Calculated properties

According to hybrid DFT (HSE06), Tl2BiP2S7 (space group C2/c) has an enthalpy of formation of -0.43 eV atom⁻¹.
At the B3LYP level, the Nb-Au compound Nb3Au (space group No. 223) shows an enthalpy of formation of -0.10 eV atom⁻¹.
Measurements on HoAu3 (Pmmn) find a volume of 19.13 Å³/atom (diffraction). At the DFT-PBE level, the Ho-Au compound HoAu3 (space group No. 59) shows an average volume per atom of 20.0 Å3/atom.
In experiments on NbC (Fm-3m), the formation enthalpy is -33.2 kcal/mol (298 K). At the rVV10 level, cubic NbC shows an enthalpy of formation of -0.47 eV atom⁻¹.
When ZnS (P63mc) is measured, the volume is 19.81 Å³/atom (diffraction). According to PBE0, wurtzite ZnS (space group P63mc) has an average volume per atom of 19.9 Å3/atom.
In the lab, Nb3Al (Pm-3n) shows a = 5.183 Å (Cr3Si type). According to vdW-DF-cx, A15 Nb3Al (space group Pm-3n) has a cell length a of 5.152 Å.
When PbCO3 (Pnma) is measured, the volume is 13.50 Å³/atom (diffraction). According to DFT (r2SCAN), aragonite-type PbCO3 has an average volume per atom of 13.5 Å3/atom.
In the lab, NbIr (P4/mmm) shows a Young's modulus of 268 GPa (L1_0). According to MS2, NbIr (space group P4/mmm) has a polycrystalline shear modulus G of 116 GPa, an isotropic Young's modulus of 307 GPa, a ν (polycrystalline) of 0.320, an elastic constant C11 of 475 GPa, an elastic constant C12 of 149 GPa and an elastic constant C13 of 209 GPa.
According to B3LYP, KCu4AsS4 (space group No. 4) (remark: it relaxed far from the starting structure) has a computed min. direct gap of 2.96 eV.
At the RPBE level, tetragonal CsAuI3 perovskite (space group I4/mmm) shows an enthalpy of formation of -0.74 eV atom⁻¹.
According to HSEsol, α-CaB4O7 has a cell length a of 7.781 Å, a lattice parameter b of 9.813 Å, a c-axis length of 14.315 Å and a lattice parameter β of 121.27 °.
Experimentally, FeGe (P213) has a = 4.7 Å (cubic B20). According to rev-vdW-DF2, B20 FeGe (space group No. 198) has a cell length a of 4.635 Å.
In the lab, Rb2ZrF6 (P-3m1) shows a = 6.16, c = 4.82 Å (X-ray diffraction). According to revTPSS, Rb2ZrF6 (space group P-3m1) has a cell length a of 6.219 Å and a c-axis length of 4.892 Å.
At the RPA level, TiCl4 (space group P21/c) (on the r2SCAN+rVV10 structure) shows a cohesive energy (Ec) of 3.53 eV atom⁻¹.
As measured, Na2SO4 (Fddd) has a refractive index of 1.484 (orthorhombic) and a size of the birefringence of 0.015 (thenardite, single crystal, at 589 nm). At the revPBE level, thenardite (Na2SO4) (remark: of the electrons alone, at long wavelengths) shows a n of 1.47 and a birefringence magnitude of 0.0145.
In experiments on Mn3Si (Fm-3m), the ordered moment is 0.19 μB (single crystal, for Mn, single-crystal neutron diffraction). At the DFT (r2SCAN) level, D03 Mn3Si shows a spin magnetic moment of Mn of 3.10 Bohr magnetons.
Experimentally, Cs (Im-3m) has a = 6.05 Å (50 K). According to HSE06+D3, bcc Cs has a cell length a of 6.038 Å.
In experiments on NbFe2 (P63/mmc), a = 4.83, c = 7.89 Å (C14). According to RPBE, C14 NbFe2 has a cell length a of 4.835 Å and a c-axis length of 7.986 Å.
At the revTPSS level, Pb4Ga4GeS12 (space group No. 114) shows an enthalpy of formation of -0.61 eV atom⁻¹.
According to HSE06+D3, jalpaite (Ag3CuS2) has an enthalpy of formation of -0.13 eV atom⁻¹.
At the HSE06 with spin-orbit coupling level, rock-salt YbTe (structure from r2SCAN with the rVV10 vdW correction) shows a computed min. direct gap of 0.82 eV.
As measured, AgGaSe2 (I-42d) has a C11 of 80.1 GPa (inelastic neutron scattering), a C12 of 51.6 GPa (inelastic neutron scattering) and a C13 of 52.6 GPa (inelastic neutron scattering). At the r2SCAN+D3 level, chalcopyrite AgGaSe2 (space group No. 122) shows a polycrystalline shear modulus G of 15.8 GPa, an isotropic Young's modulus of 43.5 GPa, a ν (polycrystalline) of 0.379, an elastic constant C11 of 79.0 GPa, an elastic constant C12 of 52.4 GPa and an elastic constant C13 of 52.6 GPa.
In experiments on Cs2NaFeCl6 (Fm-3m), a = 10.278 Å (30 K, neutron powder diffraction). According to optB88-vdW, double perovskite Cs2NaFeCl6 has a cell length a of 10.312 Å.
According to hybrid DFT (HSE06), cubic CsPbCl3 (space group Pm-3m) has a computed bandgap energy of 2.85 eV.